1. MnCoNi6 (space group P4/mmm): PET-OMat-S (machine-learned potential) c44 129.7 GPa, ν_VRH 0.284, longitudinal wave speed cL in a polycrystal 5.884 km/s, shear sound speed (polycrystalline) 3.230 km/s, Debye temperature from elastic constants 480.9 K
2. AlB2-type ScB₂, uniaxial [1-100] strain of -1.5%, laterally clamped: PBE DOS within ~0.2 eV of EF 0.303 states/eV per atom, mean Fermi speed 6.065 10⁵ m/s, strain energy 3.725 meV/atom, longitudinal stress in uniaxial tension (+) or compression (−) -7.956 GPa
3. InGa₂AlSb₄ (space group No. 8), +0.5% axial strain in the [100] direction: PBE unit-cell edge length a 14.90 angstrom, cell parameter along the b axis 4.467 angstrom, lattice parameter c 7.745 angstrom, ρ 5.028 g/cm³, average nearest-neighbour interatomic distance 2.713 angstrom, shortest Al–X distance (X in the first shell) 2.698 angstrom
4. La₂ScAlO₆ (space group No. 148), -0.5% axial strain in the [1-100] direction: PBEsol cell volume per atom 11.9 Å3/atom
5. LaPt5 (space group P6/mmm): CHGNet 0.3.0 (machine-learned potential) cell volume per atom 19.2 Å3/atom; vs experiment: volume 18.42 Å³/atom (diffraction)
6. KBaTi2O6 (space group P4/mmm), +2.4% biaxial strain in the (001) plane: WC DOS within ~0.2 eV of EF 0.488 states/eV per atom
7. B20 MnSi (space group P213), -1.6% uniaxial strain along [111]: LDA (remark: doubtful) net spin moment 0.26 μ_B/atom; vs experiment: unstrained MnSi (B20, P213): saturation moment per atom 0.2 μB (spontaneous moment per Mn; helimagnetic in zero field)
8. CaAl₂TiO₆ (space group No. 155): PBEsol calculated direct band gap 2.212 eV